DFT results

| Formula | Space group | Case | Functional | Remark | Result | measured |
|---|---|---|---|---|---|---|
| Co4 Nb1 Ti1 | F-43m, no. 216 | biaxially strained by +1.2% in the (111) plane | GGA-PBEsol | - | mean atomic volume 12.2 Å³/atom | - |
| MgCuO2 | Pm | - | TPSS | doubtful: it includes the strain energy of another functional's geometry | formation energy per atom -1.46 eV/atom | - |
| C3 Nb1 Ta2 | P-6m2, no. 187 | - | GGA-PBE | - | ρ 11.70 g/cc; mean distance to the closest neighbouring atom 2.273 Å; lattice parameter a 3.052 Å; c lattice constant 8.637 Å; avg. NN distance at the C site (6 neighbors) 2.275 Å | - |
| Mo2 Nb1 Si8 Zr1 | Amm2, no. 38 | - | MACE-MPA-0 (machine-learned potential) | doubtful: it relaxed to a cell whose proportions differ from the given one's by over 8% | formation energy per atom -0.35 eV/atom | - |
| Nb2O5 | Pmmn | - | PBE0@PBE | - | calculated minimum vertical band gap 5.469 eV | Nb2O5 (orthorhombic, Pbam): band gap = 3.5 eV |
| silver ferrite (AgFeO2) | Cmcm, no. 63 | +3% strain applied along the [100] axis | vdW-DF-C09 | - | magnetization M 0.00 μB/atom | - |
| La1 Na1 O6 Zr2 | I-42m, no. 121 | biaxially strained by -1% in the (001) plane | GGA-PBE | - | strain energy E_s 2.517 meV/atom; mean in-plane stress (negative in compression) -2.802 GPa | - |
| B3 In1 N2 P2 | P3m1, no. 156 | - | PBE+D3(BJ) | - | mean atomic volume 12.6 Å³/atom | - |
| Al1 Cu2 Ru1 | F-43m, no. 216 | - | GGA-PBE | - | bulk elastic modulus 167 GPa | - |
| W3MoO12 | Pmmm | - | GGA-PBEsol | - | calculated band gap 0.36 eV | - |
| Ni | Im-3m | - | GGA-PBE | - | mean atomic volume 11.0 Å³/atom | Ni (Fm-3m): volume = 10.94 Å³/atom (293 K, diffraction) |
| Al1 Ga3 N4 | Pm, no. 6 | -2.25% (001) biaxial strain, out-of-plane dimension fixed | GFN1-xTB (tight binding) | - | strain energy E_s 10.10 meV/atom; mean in-plane stress (negative in compression) -5.916 GPa | - |
| Hf1 N6 Nb5 | P-6m2, no. 187 | -1.2% strain applied along the [11-20] axis | DFT-LDA | - | calculated band gap 0.00 eV | - |
| γ′-NbCo3 | - | - | PET-OMat-S (machine-learned potential) | - | G_VRH 109.0 GPa; Young's modulus (Voigt–Reuss–Hill average) 276.7 GPa; elastic stiffness coefficient c11 291.5 GPa; elastic stiffness coefficient c12 153.8 GPa; elastic stiffness coefficient c44 148.4 GPa | - |
| Al1 As1 Ga1 P1 | Pmc2_1, no. 26 | 0.5 GPa | SCAN | - | calculated minimum vertical band gap 1.587 eV | - |
| Pb2FeTaO6 | P4/mmm | on the lattice of Ba2FeTaO6 | WC | - | density of states within about 0.2 eV of the Fermi energy 0.252 states/eV per atom; spin polarization around the Fermi energy -57.38 %; maximum atom-resolved spin moment 3.564 μ_B | unstrained Pb2FeTaO6 (alloy, R3m): ordered moment = 3.08 μB (for Fe, 10 K, neutron powder diffraction) |
| zinc germanium nitride (ZnGeN2) | R3m, no. 160 | - | r2SCAN meta-GGA | - | mean atomic volume 11.5 Å³/atom | ZnGeN2 (Pna21): volume = 11.40 Å³/atom (diffraction) |
| AgSbSeTe | P3m1 | - | SevenNet-l3i5 (machine-learned potential) | - | G_VRH 5.50 GPa; Young's modulus (Voigt–Reuss–Hill average) 15.96 GPa; elastic stiffness coefficient c11 63.88 GPa; elastic stiffness coefficient c12 44.61 GPa; elastic stiffness coefficient c13 48.56 GPa; elastic stiffness coefficient c33 79.58 GPa | - |
| Ir3 La1 Si2 | P6/mmm, no. 191 | 7.5 GPa | r2SCAN meta-GGA | - | density of states within about 0.2 eV of the Fermi energy 0.230 states/eV per atom | - |
| Ba1 Ca1 O6 Ti2 | P4/mmm, no. 123 | +3% (001) biaxial strain, out-of-plane dimension fixed | GGA-PBEsol | - | calculated minimum vertical band gap 1.926 eV | - |
| Pd3 Pt1 Ru2 Si3 | Amm2, no. 38 | biaxially strained by +1% in the (001) plane | GGA-PBE | - | calculated band gap 0.00 eV | - |
| Ag1 Al3 Na2 O6 | C2/c, no. 15 | - | r2SCANh | - | calculated band gap 3.63 eV | - |
| CuIn2Al3O8 | Cm | +1.6% biaxial strain in the (001) plane | MACE-MPA-0 (machine-learned potential) | - | mean atomic volume 11.5 Å³/atom | - |
| D03-ordered triiron aluminide | - | 10 GPa | PET-OMat-S (machine-learned potential) | - | mean atomic volume 10.8 Å³/atom | - |